crystal; space group; case; functional; volume [Å³ per atom]; experiment
GaAl6N7; R3m; -; PET-OMAD-S+D3(BJ) (machine-learned potential); 10.4; -
tetragonal HfZrNbN3; I4mm, no. 107; under biaxial strain of -1% in the (110) plane; r²SCAN; 11.3; -
tetragonal Hf3NbN4; P4/mmm, no. 123; -; revPBE; 11.7; -
rhombohedral Sb; R-3m, no. 166; -; revPBE; 32.7; volume 30.20 Å³/atom (diffraction)
monoclinic MgCdCu4O6; Cm, no. 8; -; CHGNet 0.3.0 (machine-learned potential); 12.5; -
tetragonal K2Na3Br5; I4/mmm, no. 139; -; r²SCAN; 30.6; -
tetragonal Hf5Zr2C7; I4/mmm, no. 139; under biaxial strain of -3% in the (001) plane; GGA-PBEsol; 11.8; -
RuNiAl2; P4/mmm; -; PET-OMat-S (machine-learned potential); 12.9; -